Simulation summary

Zn<sub>2</sub>CdMg<sub>3</sub>O<sub>6</sub> [Cm] (biaxial ε<sub>∥</sub> = -2%, (001) plane) was studied in PBE, where its calculated smallest direct gap equals 1.370 eV. Within BLYP, ZnF<sub>2</sub> [Fm-3m] is found to have a volume of 11.3 Å³ per atom. Experiment gives ZnF2 (P42/mnm) a volume of 11.56 Å³/atom (diffraction). A free-standing 2D crystal of PtNbS<sub>4</sub> was studied in PBE, where its work function equals 5.33 eV. NiAs<sub>2</sub>O<sub>6</sub> [P-31m] (biaxial ε<sub>∥</sub> = +2%, (0001) plane) was studied in MACE-MPA-0 (machine-learned potential), where its volume equals 10.6 Å³ per atom. LiCaGaAs2 [P3m1] (-2.4% biaxial strain in the (0001) plane) was studied in PBE+D3 (remark: without LO-TO splitting), where its highest zone-center phonon equals 403 cm⁻¹. Within PBEsol, LaLuTaNbO8 [P2] (-2% biaxial strain in the (010) plane) is found to have a hole mass (harmonic mean over directions) of 1.963 m_e, an energy relative to the unstrained cell of 10.70 meV/atom and a mean in-plane stress, positive in tension of -6.671 GPa. Within PET-OMat-S (machine-learned potential), Ni<sub>3</sub>Co<sub>3</sub>FeMn [P4mm] is found to have a bulk modulus of 166 GPa. Os<sub>3</sub>LaSi<sub>2</sub> [P6/mmm] (uniaxially strained by +2% along [11-20], zero transverse strain) was studied in PBEsol, where its uniaxial stress, positive in tension equals 5.340 GPa. Within PBE, Cu3Co [Fm-3m] (on the lattice of Cu3Al) is found to have a magnetic moment of 0.39 μB per atom. NbWHf2O8 [Immm] (on the lattice of NbWTi2O8) was studied in PBEsol, where its density of states within about 0.4 eV of the Fermi level equals 0.423 states/eV per atom. Co<sub>3</sub>Rh<sub>3</sub>Ru<sub>2</sub> [P3m1] (biaxial ε<sub>∥</sub> = +3%, (0001) plane) was studied in PET-OMat-S (machine-learned potential), where its volume equals 13.6 Å³ per atom. HfV3O8 [P-4m2] was studied in PBE (remark: without LO-TO splitting), where its highest zone-center phonon equals 726 cm⁻¹. Within PBE, Al<sub>4</sub>C<sub>2</sub>Ge [R3m] (at 2 GPa) is found to have a volume of 14.3 Å³ per atom. Within PBEsol, In<sub>2</sub>NSb [R3m] is found to have a density of states within about 0.2 eV of the Fermi level of 0.420 states/eV per atom. SnSi<sub>5</sub> [C2/m] (biaxial ε<sub>∥</sub> = -3%, (100) plane) was studied in PBE, where its calculated band gap equals 0.00 eV. Within r²SCAN, Rh<sub>5</sub>Ti<sub>3</sub> [Pbam] (applied [100]–[001] shear of +3.38%) is found to have a density of states within about 0.4 eV of the Fermi level of 0.484 states/eV per atom, an energy relative to the unstrained cell of 5.250 meV/atom and a shear stress of 3.432 GPa.